DFT results

We ran DFT (PBEsol) on GaAlN2 in Pm and found that its min. Ga–1NN distance is 2.076 angstrom and its maximum distance from Ga to its first-shell neighbors is 2.106 angstrom.
When B4N3As in Amm2, No. 38 is calculated with SevenNet-0 (machine-learned potential) (remark: doubtful: it includes the strain energy of another functional's geometry), the formation energy is -0.3 eV atom⁻¹.
Experimentally, Li2AuIn (F-43m) at ambient pressure has a volume of 16.90 Å³/atom (diffraction). When Li2AuIn in F-43m, No. 216 (at 5 GPa) is calculated with r²SCAN+SOC, the atomic volume is 16 A^3/atom.
When Bi3Sb5 in R3m (-0.75% biaxial strain in the (0001) plane) is calculated with MACE-MPA-0+D3(BJ) (machine-learned potential), the strain energy is 0.554 meV/atom and the mean biaxial stress (tension positive) is -0.366 GPa.
We ran DFT (PBE) on a 2D sheet of niobium disulfide and found that its DOS within ~0.2 eV of EF is 0.621 states/eV per atom.
When Cu2SSe in P3m1, No. 156 is calculated with PET-MAD-S 1.6 (machine-learned potential), the compression modulus is 85 GPa.
Measurements on unstrained FeSi (phase not stated) find a saturation moment per atom of 0.1 μB (5 K, disordered alloy, per Fe atom, magnetisation measurements). We ran DFT (PBEsol) on iron monosilicide in P2_13, No. 198 (on the lattice of RuSi) and found that its net magnetization is 0.5 μB/atom.
When Lu2CaS4 in Fd-3m, No. 227 is calculated with MACE-MPA-0 (machine-learned potential) (remark: without LO-TO splitting), the highest Γ-point phonon frequency is 325 cm⁻¹.